DFT results

Ba2CuPdO4 (P21/m) | r2SCAN | volume 17 Å³ per atom
BaMnOsO$_{6}$ (Imma, orthorhombic) | the learned potential PET-OMATPES, at its own relaxed structure and not DFT's | volume in a learned potential, at its own relaxed structure 13.32 Å³ per atom | formation energy in a learned potential, at its own relaxed structures -1.853 eV per atom | energy above rivals in a learned potential, at its own relaxed structures 68 meV per atom
RbLi3TiO4 (I4/m) | the RPA on the volume (on PBEsol's orbitals) | volume by the RPA 12.38 Å³ per atom
Na2AgO2 (Immm) | r2SCAN | volume 15 Å³ per atom
CsScF4 (cesium scandium fluoride) (P4/mbm) | r2SCAN+rVV10 | volume 17 Å³ per atom
ThCo2Al2 (I4/mmm) | r2SCAN | largest atomic moment 1.06 μB | magnetisation 0.00 T | size of the spin polarisation at Fermi level 0.0 % | lead of parallel spins over the best other order -42.3 meV per magnetic atom
SrCrO4 (I41/a) | PBE | volume 14 Å³ per atom [expt.: SrCrO4 (P21/c): volume = 14.26 Å³/atom (diffraction)]
CsLuGeS$_{4}$ (R$\bar{3}$, rhombohedral) | r2SCAN+rVV10 | volume 32 Å³ per atom
LiNiO2 (C2/c) | r2SCAN+U | spin polarisation of a current along its best direction 0.0 % | largest altermagnetic splitting 0.00 eV | mean altermagnetic splitting 0.000 eV | lead of the best altermagnetic order over the best other -5.9 meV per magnetic atom
KBaTiNbO$_{6}$ (R3m, rhombohedral) | r2SCAN | energy of formation -3.1 eV per atom
SrAgSF (P4/nmm, tetragonal) | r2SCANh | calculated band gap 2.3 eV
Co$_{2}$O(PO$_{4}$) (P1, triclinic) | r2SCAN+U | volume 11 Å³ per atom